1. natalyite (NaVSi2O6): DFT-r2SCAN computed minimum direct band gap 1.07 eV
2. diamond cubic Si (Fd-3m), on the r2SCAN structure: LAK computed minimum direct band gap 2.92 eV [experiment: smallest direct gap = 3.45 eV (diamond, single crystal, onset of direct transitions)]
3. M'-YTaO4, on the r2SCAN structure: QSGW with the vertex computed minimum direct band gap 7.49 eV [experiment: YTaO4 (C2/c): band gap = 5.0 eV (transmittance)]
4. wurtzite-stannite Cu2ZnSiS4: MS2 computed minimum direct band gap 1.71 eV [experiment: smallest direct gap = 3.32 eV (wurtz-stannite, 300 K)]